First-principles data

| Crystal | Space group | System | Method | Result | lab value |
|---|---|---|---|---|---|
| In₂Au | Fm3̄m, #225 | uniaxial strain ε = +1% along [001] | DFT-PBE | electronic DOS in a window of about ±0.2 eV centered on the Fermi energy 0.352 states/eV per atom; mean Fermi speed 11.61 10⁵ m/s; strain-induced change in total energy 0.124 meV/atom; axial stress under uniaxial loading (tensile positive) 0.387 GPa | - |
| rock-salt ZrN | - | -3% biaxial strain parallel to (001) | DFT-PBEsol | electronic DOS in a window of about ±0.2 eV centered on the Fermi energy 0.310 states/eV per atom; mean Fermi speed 10.53 10⁵ m/s; ħω_p (directional average) 9.264 eV; Drude plasma frequency for light polarized in the basal plane 9.414 eV; Drude plasma energy ħω_p along the c axis 8.957 eV; (ρλ)_avg over directions 6.360 10⁻¹⁶ Ω m² | ZrN (Fm-3m): plasma energy = 7.66 eV (film, 295 K, Drude-Lorentz fit to published optical spectra), plasma energy = 8.07 eV (film, 295 K, Drude-Lorentz fit to published optical spectra) |